Calculated properties

Formula	Space group	Case	Method	Remark	Result	expt.
α-gallium mononitride	-	-	r²SCAN	-	volume 11.4 Å³ per atom	volume = 11.52 Å³/atom (diffraction)
Al₄RuOs	Pmc2₁	1/1 superlattice	r²SCAN	-	density 7.950 g/cm³; mean distance to the nearest neighbour 2.570 Å; lattice constant a 4.155 Å; lattice constant b 7.958 Å; lattice constant c 5.044 Å; mean distance from Ru to its 10 nearest neighbours 2.638 Å	-
Na₂K₂PoTe	P4mm	1/1 superlattice	r2SCAN-L	-	mean electron effective mass 0.22 electron masses	-
GaLaTe₂	Pmn2₁	-	GGA-PBEsol	-	volume 28.3 Å³ per atom	-
MgCaGeSiN₄	I4̄	1/1 superlattice	WC	doubtful: it includes the strain energy of another functional's geometry	formation energy -1.15 eV per atom	-
Fe₂Ta₃	I4/mmm	-	EAM (force field)	-	volume 15.0 Å³ per atom	-
In₂Se₂TeS	Cm	1/1 superlattice	PET-MAD-S 1.6 (machine-learned potential)	-	volume 27.9 Å³ per atom	-
Ni₆PtPdCo₄	P3m1	1/1 superlattice	PET-OMat-S (machine-learned potential)	-	formation energy 0.06 eV per atom	-
cadmium dibromide	-	2D sheet, bilayer, 0° twist, Br over deeper-lying Br	HSE06@PBE	-	computed band gap 4.18 eV	-
TiZrGe₄	F222	1/1 superlattice	r²SCAN	-	mean distance from Zr to its 10 nearest neighbours 2.857 Å	-
Cu₂PdPtCo₂	P4̄m2	-	PBEsol+DMFT	-	largest lasting moment of a d shell in the paramagnet 1.860 μB; largest instantaneous moment of a d shell 1.961 μB	-
Sr₃Pb₃N₂Bi₂	P3̄m1	2/2 superlattice	mTASK	doubtful: the gap is so narrow that the bands may be inverted	mean electron effective mass 0.08 electron masses	-
Pd2AgGa	P4/mmm	-	SG4	-	density of states within about 0.4 eV of the Fermi level 0.300 states/eV per atom	-
Sc₄As₂BiSb	R3̄m	1/1 superlattice	DFT-LDA	-	computed band gap 0.00 eV	-
Sn₂HgCdSe₂	Pccm	1/1 superlattice	r²SCAN	-	volume 27.0 Å³ per atom	-
IrRuLaAsSi	P4mm	1/1 superlattice	GGA-PBEsol	-	volume 17.7 Å³ per atom	-
Al₄CoFe₂	I4/mmm	-	GGA-PBEsol	-	volume 12.9 Å³ per atom	-
PtFr₂H₂	I4/mmm	-	HSE	-	computed band gap 1.99 eV	-
L12 SnNi₃	Pm3̄m	-	PBEsol+DMFT	-	largest lasting moment of a d shell in the paramagnet 0.095 μB; largest instantaneous moment of a d shell 0.986 μB; mass enhancement of the quasiparticles 1.624	-
Sc₂SeSF₂	Pmm2	3/3 superlattice	HISS+SOC	-	computed band gap 1.65 eV	-
Al₃Co₂Mo	P4/mmm	-	GGA-PBEsol	-	volume 12.4 Å³ per atom	-
SnZnS2	-	sheet, two layers, turned 180°, S over a hollow	r²SCAN	doubtful	work function 3.26 eV	-
BiRhS	P2₁3	-	GGA-PBEsol	-	formation energy -0.48 eV per atom	-
GaAlPt₂Mg₂	P3̄m1	2/2 superlattice	PET-OMat-S (machine-learned potential)	-	bulk modulus 103 GPa	-